Computed values

[r2SCAN+SOC] barium monosilicide [Cmcm, No. 63], (100)-oriented surface, slab thickness = 4.9 Å (remark: doubtful: it includes the strain energy of another functional's geometry): E_surf = 0.73 J/m^2
[DFT (PBEsol)] YB2 [Cmmm]: unit cell dimension a = 3.272 Å, unit-cell parameter b = 5.669 Å, lattice constant c = 3.825 Å, crystallographic density Dx = 5.173 g/cm3, average distance from each atom to its closest neighbor = 2.155 Å, Y–neighbour distance averaged over the 12 closest atoms = 2.689 Å; vs measured: YB2 (AlB2 type, P6/mmm): density = 5.05 g/cm³ (calculated from lattice parameters)
[DFT (LDA)] In2SeS [P63mc] (remark: doubtful: it includes the strain energy of another functional's geometry): ΔHf = -0.55 eV per atom
[DFT (r2SCAN)] hexagonal La2O2S [P-3m1], (10-11) surface, 6.2 Å film: average distance from each atom to its closest neighbor = 2.463 Å, separation of the film's two opposite outermost atomic planes = 4.519 Å, min. internuclear distance = 2.312 Å
[DFT (PBEsol)] Ag2PbSnSe4 [I-4], Bi substituting for Sn, 1 in 4: unit cell dimension a = 6.084 Å, lattice constant c = 12.79 Å, mean distance between the dopant and its 4 nearest neighbours = 2.813 Å, relative variation of the volume per atom = 0.182 %
[hybrid DFT (HSE06)] In2PAs [P2_13, No. 198], (001)-oriented surface, slab thickness = 11.1 Å: electron affinity = 4.18 eV
[DFT (PBEsol)] orthorhombic magnesium germanium nitride [Pna2_1, No. 33], (100)-oriented surface, slab thickness = 11.0 Å: computed minimum direct band gap = 1.461 eV; vs measured: MgGeN2 (Pna21): band gap = 4.28 eV (film, optical transmittance)
[DFT (PBE)] hafnium disulphide, I on the S site (I_S) in a sheet, 1 out of 24 (remark: doubtful): M_tot per cell = 0.248 Bohr magnetons, highest spin magnetic moment among all atomic sites = 0.013 Bohr magnetons
[DFT (PBEsol)] D024 HfPd3: N(E) within ~0.4 eV of EF = 0.152 states/eV per atom
[SCAN] Si2CGe [P-4m2, No. 115], neutral C vacancy (V_C), 32-atom supercell, elemental reference states (remark: doubtful: it includes the strain energy of another functional's geometry): formation energy = 1.13 eV
[MACE-MPA-0 (machine-learned potential)] TaP4 [C2/c], (001) surface, 5.5 Å film: E_surf = 0.76 J/m^2
[DFT (PBE)] Bi3SbPO4Cl [Cm, No. 8]: effective mass of electrons = 0.35 m_e
[DFT (PBEsol)] Sn3Ge3N8 [P-6]: effective mass of electrons = 0.16 m_e
[DFT (PBE)] MgAl2O4 spinel [Fd-3m]: volume = 9.7 A^3/atom; vs measured: volume = 9.42 Å³/atom (diffraction)
[DFT (PBEsol)] SiCO4 [C222_1, No. 20]: effective mass of electrons = 0.57 m_e
[PBE0] Ga2SeS [P3m1, No. 156]: computed maximum bandgap in the neighbourhood of the Fermi energy = 2.659 eV, computed energy gap between occupied and unoccupied states = 2.659 eV